Calculated properties

FeIr5 in Cmmm, +2.4% uniaxial strain along [100], other dimensions held / r²SCAN / theoretical energy gap: 0.0 eV
Ag2CdSnS4 in Pm, +4.5% uniaxial strain along [100] / HSE12s / theoretical energy gap: 0.6 eV
AgCdCuSe4Si in No. 82 / SevenNet-0 (machine-learned potential) / lowest zone-center optical phonon frequency (negative if imaginary): 35.75 1/cm
HfIrCu in Cmcm, +1.6% biaxial strain in the (010) plane / HSE12+SOC / average DOS within approximately ±0.2 eV of the Fermi level: 0.364 states/eV per atom / energy relative to the unstrained structure: 6.758 meV/atom / avg. in-plane stress (+ = tension): 4.193 GPa
ordered In0.8Al0.2P in No. 119 / GGA-PBEsol (remark: doubtful) / ε_s: 14
1T-germanium diiodide / rev-vdW-DF2 / atomic volume: 36 Å³/atom [observed: GeI2 (P-6m2): volume 32.94 Å³/atom (diffraction)]
GaI4NaRb2 in No. 10, at 1 GPa / r2SCAN+SOC / atomic volume: 40 Å³/atom
HfTaCSb in P63mc / PET-OMat-S (machine-learned potential) (remark: without LO-TO splitting) / highest phonon wavenumber at q = 0 (without LO–TO splitting): 574 1/cm
Ag3Si2Sr in No. 191 / SevenNet-0 (machine-learned potential) / elastic stiffness constant C44: 12.61 GPa / ν_VRH: 0.397 / aggregate compressional wave velocity V_P: 4.016 km s⁻¹ / transverse elastic wave velocity in the polycrystal: 1.659 km s⁻¹ / θ_D from the mean sound velocity: 202.7 K
LiNiTe2 in No. 166 / r²SCAN / ρ(300 K): 48 μΩ·cm
Si5Sn in No. 156 / optPBE-vdW / Hill shear modulus: 50.13 GPa / Hill Young's modulus E_H: 122.1 GPa / elastic stiffness constant C11: 143.1 GPa / elastic stiffness constant C12: 38.68 GPa / elastic stiffness constant C13: 31.50 GPa
YMnSi in P4/nmm / rVV10 / average DOS within approximately ±0.2 eV of the Fermi level: 0.785 states/eV per atom / degree of spin polarisation around E_F: -40.73 % / maximum atom-resolved spin moment: 1.997 Bohr magnetons
ScPt2In in P4/mmm / HSE / lowest zone-center optical phonon frequency (negative if imaginary): 87.62 1/cm
B2NP in No. 122 / LAK / atomic volume: 9 Å³/atom
hafnium disilicide in No. 180 / MACE-MPA-0 (machine-learned potential) / formation enthalpy: -0.4 eV/atom
O6SnTiZn2 in No. 146 / r2SCAN+rVV10 / atomic volume: 11 Å³/atom